Computed values

r²SCAN run on BaCuFeF7 (space group Cc) finished: computed band gap = 1.1 eV
HSE run on Cl6 Cu2 Ti1 (space group R-3) finished: total magnetic moment per atom = 0.0 μB/atom
r²SCAN+rVV10 run on Cu2 S4 Sn1 Tl2 (space group Ibam) finished: total magnetic moment per atom = 0.0 μB/atom
GGA-PBE run on CsGdS2 (space group R-3m) finished: V/N = 30 Å^3/atom; vs experiment: volume 29.41 Å³/atom (293 K, diffraction)
r²SCAN+U run on Br1 Co1 O3 Rb3 (space group P-1) finished: density = 3.88 g/cm3
LDA run on Fe4 K1 Se4 (space group Amm2), compare: mixture finished: LDA equilibrium volume = 19.65 Å^3/atom, LDA-calculated formation enthalpy ΔHf at 0 K = -0.444 eV per atom, largest magnetic moment on any atom from DFT-LDA = 0.00 μB
r²SCAN+rVV10 run on Br1 Pd1 Te1 (space group C2/m) finished: density = 5.95 g/cm3, cohesive energy of the solid = 3.16 eV per atom
r²SCAN run on Ba3 In4 Ir4 (space group I-43m) finished: density = 9.56 g/cm3, cohesive energy of the solid = 4.44 eV per atom, Fermi-level density of states = 0.90 per eV per atom
r²SCAN run on K1 La1 P2 S6 (space group Pc) finished: density = 2.95 g/cm3, ΔE vs. competing phases = 28 meV/atom, cohesive energy of the solid = 4.10 eV per atom
HSE run on Mn2ScSbO6 (space group R3) finished: computed direct gap Eg^dir = 3.65 eV
r²SCAN+U run on Sr2VO4 (space group P21/c) finished: density = 4.54 g/cm3, ΔE vs. competing phases = 20 meV/atom
r²SCAN+rVV10 run on Cd2 K1 Mg2 P3 (space group R-3m) finished: density = 3.59 g/cm3, cohesive energy of the solid = 2.79 eV per atom
r²SCAN run on Ni2CoGaSe4 (space group P1) finished: noncollinear stabilization energy relative to the most stable collinear configuration = 0.0 meV per magnetic atom, non-collinear energy gain ΔE at fixed cell and atomic positions = 0.0 meV per magnetic atom, energy gain of noncoplanar order over the lowest coplanar or collinear state = 0.0 meV per magnetic atom, energy gain of the lowest magnetic state found (collinear or noncollinear) over the trial's own order = 0.0 meV per magnetic atom, net moment per magnetic atom from an unconstrained noncollinear calculation = 0.00 μB, magnetisation μ₀M with spins free to rotate = 0.00 T
r²SCAN run on Cu4 Na1 S4 (space group P-3m1) finished: total magnetic moment per atom = 0.0 μB/atom
r²SCAN run on Eu1 H6 La1 Na1 (space group P3) finished: density = 4.41 g/cm3, ΔE vs. competing phases = 5 meV/atom, cohesive energy of the solid = 2.95 eV per atom
r²SCAN run on Co1 Hf1 Ni2 (space group P6_3/mmc) finished: V/N = 13 Å^3/atom
r²SCAN+U run on NiB2O4 (nickel(II) metaborate) (space group C2/c) finished: density = 4.46 g/cm3, ΔE vs. competing phases = -8 meV/atom
GGA-PBE run on C1 Cl2 N2 Sr2 (space group C2/m) finished: ΔHf = -1.6 eV per atom
r²SCAN+rVV10 run on LiAg3S2 (space group Ibam) finished: bulk elastic modulus = 43 GPa
r²SCAN+D4 run on S5O8Cl6 (space group C2) finished: density = 2.07 g/cm3, ΔE vs. competing phases = 133 meV/atom
r²SCAN run on Mg2 Rh3 Y1 (space group P4/mmm) finished: total magnetic moment per atom = 0.0 μB/atom
r²SCAN+U run on Ba2 Fe1 O6 Ti1 (space group I4/mmm) finished: total magnetic moment per atom = 0.4 μB/atom
GGA-PBE run on As1 Ba1 Br1 (space group Pnma) finished: density = 5.09 g/cm3, ΔE vs. competing phases = 58 meV/atom, cohesive energy of the solid = 3.56 eV per atom
r²SCAN run on Hg1 Se4 Sn1 Tl2 (space group I-42m), temperature: 300, carriers: holes, doping: 19 finished: optical dielectric constant (AMSET input) = 9.3